{"compound": "cubic SnCuGe", "space_group": "#216", "method": "AM05", "remark": "without LO-TO splitting", "top zone-centre optical mode [cm-1]": 153}
{"compound": "tetragonal MoNi2Ru", "space_group": "#123", "method": "BEEF-vdW", "remark": "without LO-TO splitting", "top zone-centre optical mode [cm-1]": 238}
{"compound": "VTiCN", "space_group": "R3m", "system": "at 2.5 GPa", "method": "HISS", "remark": "without LO-TO splitting", "top zone-centre optical mode [cm-1]": 767}
{"compound": "L21 TiCu2Al", "method": "EAM (force field)", "remark": "without LO-TO splitting", "top zone-centre optical mode [cm-1]": 244}
{"compound": "monoclinic TiSi3O8", "space_group": "#12", "method": "DFT (r2SCAN)", "remark": "without LO-TO splitting", "top zone-centre optical mode [cm-1]": 912}
{"compound": "tetragonal Ba4MgAl", "space_group": "#123", "system": "lattice parameters set to Ba4MgIn values", "method": "DFT-PBEsol", "remark": "without LO-TO splitting", "top zone-centre optical mode [cm-1]": 161}
{"compound": "hexagonal VIrNi", "space_group": "#194", "method": "hybrid DFT (HSE06)", "remark": "without LO-TO splitting", "top zone-centre optical mode [cm-1]": 276}
{"compound": "trigonal Ir2Ni", "space_group": "#164", "system": "[11-20] axis strained by +2%, remaining dimensions unchanged", "method": "MACE-MPA-0 (machine-learned potential)", "remark": "without LO-TO splitting", "top zone-centre optical mode [cm-1]": 211}
{"compound": "tetragonal LiCuAl2S4", "space_group": "#82", "method": "PET-MAD-S 1.6 (machine-learned potential)", "remark": "without LO-TO splitting", "top zone-centre optical mode [cm-1]": 430}
{"compound": "rhombohedral KInCl3", "space_group": "#146", "system": "under biaxial strain of -1% in the (0001) plane", "method": "DFT (r2SCAN)", "remark": "without LO-TO splitting", "top zone-centre optical mode [cm-1]": 261}
{"compound": "orthorhombic NbWAl", "space_group": "#74", "method": "PET-OMat-S (machine-learned potential)", "remark": "without LO-TO splitting", "top zone-centre optical mode [cm-1]": 505}
{"compound": "Au3Cu", "space_group": "I4/mmm", "system": "+2.4% biaxial strain in the (100) plane", "method": "EAM (force field)", "remark": "without LO-TO splitting", "top zone-centre optical mode [cm-1]": 170}
{"compound": "Sn3Si4C3", "space_group": "R3m", "system": "+1% biaxial strain in the (0001) plane", "method": "DFT-PBEsol", "remark": "without LO-TO splitting", "top zone-centre optical mode [cm-1]": 834}
{"compound": "orthorhombic In2Al2As3Bi", "space_group": "#25", "method": "PET-OMat-S (machine-learned potential)", "remark": "without LO-TO splitting", "top zone-centre optical mode [cm-1]": 328}
{"compound": "trigonal ZrSiC2", "space_group": "#156", "system": "at a pressure of 5 GPa", "method": "PET-OMat-S+D3(BJ) (machine-learned potential)", "remark": "without LO-TO splitting", "top zone-centre optical mode [cm-1]": 809}
{"compound": "tetragonal TiCuGa2", "space_group": "#123", "method": "DFT-PBEsol", "remark": "without LO-TO splitting", "top zone-centre optical mode [cm-1]": 301}
{"compound": "Ti3Mo3PdAl", "space_group": "R3", "method": "DFT-PBEsol", "remark": "without LO-TO splitting", "top zone-centre optical mode [cm-1]": 333}
{"compound": "rhombohedral Zr3N2", "space_group": "#166", "system": "at a pressure of 4.5 GPa", "method": "HISS", "remark": "without LO-TO splitting", "top zone-centre optical mode [cm-1]": 531}
{"compound": "LuBrI2", "space_group": "P21/m", "system": "+1.5% biaxial strain in the (010) plane, other dimensions held", "method": "rVV10", "remark": "without LO-TO splitting", "top zone-centre optical mode [cm-1]": 155}
{"compound": "hexagonal LaFBr2", "space_group": "#194", "method": "BEEF-vdW", "remark": "without LO-TO splitting", "top zone-centre optical mode [cm-1]": 281}
{"compound": "Mg4SeTe3", "space_group": "I-42m", "method": "PET-OMAD-S (machine-learned potential)", "remark": "without LO-TO splitting", "top zone-centre optical mode [cm-1]": 285}
{"compound": "tetragonal Hf5Pt3", "space_group": "#115", "system": "uniaxial strain ε = +2% along [001]", "method": "DFT (r2SCAN)", "remark": "without LO-TO splitting", "top zone-centre optical mode [cm-1]": 232}
{"compound": "Cs2NaInCl6", "space_group": "Fm-3m", "method": "DFT-PBEsol", "remark": "without LO-TO splitting", "top zone-centre optical mode [cm-1]": 287, "experiment": "highest zone-centre phonon 292 cm⁻¹ (powder, Raman spectroscopy)"}
{"compound": "rhombohedral CdIn4As4Se", "space_group": "#160", "method": "DFT-PBEsol", "remark": "without LO-TO splitting", "top zone-centre optical mode [cm-1]": 219}